Computed values

Q: What does HSE06@PBE give for tetragonal C2SiSn (space group P-4m2)?
A: The computed smallest direct gap is 2.769 eV.

Q: What does GGA-PBE give for a 2D slab of SSeW (in-plane ε_xx = ε_yy = +0.75%) (remark: without LO-TO splitting)?
A: The top optical phonon is 400 cm-1.

Q: What does GFN1-xTB (tight binding) give for 3C-gallium monophosphide?
A: The shear modulus (Hill average) is 39.31 GPa, the Young's modulus (Hill average) is 99.03 GPa, the elastic constant C11 is 105.5 GPa, the elastic constant C12 is 50.31 GPa, the elastic constant C44 is 49.80 GPa and the Poisson's ratio (Hill average) is 0.260.
Experimentally, GaP (F-43m) has a shear modulus of 56.5 GPa, a Young's modulus of 140 GPa, a C11 of 140.5 GPa (cubic), a C12 of 62.53 GPa (single crystal, 300 K), a C44 of 70.47 GPa (zincblende, single crystal, 300 K, n-type, 1-8e16 cm-3) and a Poisson's ratio of 0.31 (single crystal).

Q: What does GW (G0W0@PBE) give for trigonal Cl2CsTl (space group P-3m1) (with the lattice vectors of CsTlBr2)?
A: The computed smallest direct gap is 5.823 eV.

Task: estimate the r²SCAN result for Al2InGaS6 (space group P-6m2).
Answer: mean electron mass 0.15 m_e

Task: estimate the DFT-LDA result for trigonal GaInSb2 (space group P3m1) (remark: doubtful).
Answer: shear modulus (Hill average) 24.18 GPa, Young's modulus (Hill average) 62.43 GPa, elastic constant C11 82.45 GPa, elastic constant C12 37.81 GPa, elastic constant C13 26.09 GPa and elastic constant C33 104.0 GPa

Q: What does HSE give for trigonal AsBi3Ca2Mg4 (space group P3m1)?
A: The computed band gap is 1.04 eV.

Task: estimate the GGA-PBEsol result for cubic LaCrO3 (lanthanum orthochromite) (space group Pm-3m) (remark: not the ground state).
Answer: volume 11.4 Å³/atom
Experiment gives it a volume of 11.86 Å³/atom (diffraction).

Task: estimate the SevenNet-0+D3(BJ) (machine-learned potential) result for tetragonal TeI2 (tellurium(II) iodide) (space group P4_2/mnm) (under 0.5 GPa) (remark: doubtful: it relaxed to a cell whose proportions differ from the given one's by over 8%).
Answer: volume 39.2 Å³/atom

Task: estimate the PET-OMat-S (machine-learned potential) result for rhombohedral Al3As4Ga2P (space group R3m).
Answer: shear modulus (Hill average) 40.78 GPa, Young's modulus (Hill average) 101.6 GPa, elastic constant C11 128.5 GPa, elastic constant C12 40.15 GPa, elastic constant C13 31.48 GPa and elastic constant C33 136.7 GPa

Task: estimate the GGA-PBEsol result for cubic CN3Zr4 (space group Pm-3m).
Answer: density of states within about 0.2 eV of the Fermi level 0.298 states/eV per atom, shear modulus (Hill average) 166.3 GPa, Young's modulus (Hill average) 411.8 GPa, elastic constant C11 548.6 GPa, elastic constant C12 119.0 GPa and elastic constant C44 140.0 GPa

Q: What does PBEsol+D3(BJ) give for tetragonal BrClCs2 (space group P4/mmm) ((001)-plane biaxial strain: +3%, cell clamped out of plane)?
A: The mean electron mass is 0.33 m_e.

Q: What does r²SCAN give for trigonal Al2BInP4 (space group P3m1) (+1.5% uniaxial deformation along [0001])?
A: The mean transverse strain is -0.329 %.

Q: What does GGA-PBEsol give for hexagonal WS3 (tungsten(VI) sulfide) (space group P6/mmm) (under 2 GPa)?
A: The change in volume is -2.467 %.

Task: estimate the r²SCAN result for YBaPI2 (space group P-6m2) (at 6 GPa).
Answer: hole mass (harmonic mean over directions) 0.242 m_e

Task: estimate the GGA-PBE result for In3GaSb4 (space group P-43m) (remark: doubtful).
Answer: lowest optical phonon at the zone centre (negative if imaginary) 34.22 cm⁻¹

Q: What does r²SCAN+rVV10 give for tetragonal Be3CdO4 (space group I-42m) (with the lattice vectors of Be3MgO4)?
A: The computed band gap is 4.01 eV.

Q: What does GGA-PBE give for rhombohedral ZnSiN2 (zinc silicon nitride) (space group R-3m) (biaxially strained by -2% in the (0001) plane)?
A: The lowest optical phonon at the zone centre (negative if imaginary) is 83.57 cm⁻¹, the mean electronic relative permittivity is 6.766, the long-wavelength refractive index (mean over directions) is 2.601 and the birefringence (extraordinary less ordinary index) is 0.254.
In the lab, ZnSiN2 (Pna21) shows a refractive index of 2.205 (film, at 676.4 nm, along c, TE max guided mode, assumed to be n_z).

Q: What does GGA-PBE give for NaLi3C2O6 (space group C2/m)?
A: The shortest distance from O to its first shell of neighbours is 1.292 Å and the longest distance from O to its first shell of neighbours is 1.314 Å.

Q: What does DFT-LDA give for monoclinic CdS3Se3Zn5 (space group Cm) ((100)-plane biaxial strain: +3%, cell clamped out of plane)?
A: The mean distance to the nearest neighbour is 2.395 Å, the shortest distance from Se to its first shell of neighbours is 2.420 Å and the longest distance from Se to its first shell of neighbours is 2.599 Å.

Task: estimate the mBJ result for monoclinic PPbTe3 (space group P2_1/c).
Answer: mean electron mass 0.40 m_e

Q: What does PET-OMat-S (machine-learned potential) give for tetragonal HgNa2O2 (space group I4/mmm) (+3.6% shear deformation between [100] and [001])?
A: The energy relative to the unstrained cell is 0.944 meV/atom and the shear stress is 0.560 GPa.

Q: What does PBE0@PBE give for GaAlB2N4 (space group Cm) (-1.5% uniaxial strain along [001])?
A: The computed smallest direct gap is 6.151 eV.

Q: What does r²SCAN give for a 2D slab of Hf2Se6Ti (uniaxial ΔL/L_0 = +2% along the in-plane direction orthogonal to a shortest lattice vector)?
A: The ionization energy is 5.53 eV.